In2Al2BP5 (Cm), +2.4% biaxial strain in the (010) plane, other dimensions held
functional: SCAN+rVV10
theoretical band gap: 1.01 eV

trigonal In4NP2Sb (P3m1, trigonal), ordered P3m1 structure with 10% unlike-atom pairs
functional: HSE06 hybrid DFT
theoretical band gap: 0.00 eV

orthorhombic SnBe3S3Se (Pmm2, orthorhombic)
functional: r2SCAN meta-GGA
theoretical band gap: 0.40 eV

cubic La6GdSe8 (Fm-3m, cubic), ε_biax = -2.4% in the (001) plane
functional: r2SCAN meta-GGA
theoretical band gap: 0.00 eV

monoclinic CaBiSe2Br (C2/m, monoclinic), ε_biax = +1.5% in the (001) plane
functional: DFT (PBEsol)
theoretical band gap: 1.48 eV

tetragonal La5As4Bi (I4/mmm, tetragonal), uniaxial strain ∥ [110]: -2%
functional: WC
theoretical band gap: 0.00 eV

rhombohedral Na3InCl6 (R-3, rhombohedral)
functional: r2SCAN meta-GGA
theoretical band gap: 4.34 eV

tetragonal Na2SiMoN4 (I-4, tetragonal)
functional: DD-RSH-CAM
theoretical band gap: 4.23 eV

tetragonal ScSiGeTaO8 (I-4m2, tetragonal)
functional: r2SCAN meta-GGA
theoretical band gap: 4.28 eV

TaPd2Au (I4/mmm), on the lattice of TaPd2Cu
functional: HISS
theoretical band gap: 0.00 eV

orthorhombic Sc3YGaN5 (Imm2, orthorhombic)
functional: MN15
theoretical band gap: 2.89 eV

C18H10Cl2O2S2 (P-1), at 0.5 GPa
functional: evGW0@PBEsol
theoretical band gap: 3.00 eV
expt.: C18H10Cl2O2S2 (P-1) at ambient pressure: optical gap = 2.08 eV (295 K, optical spectroscopy)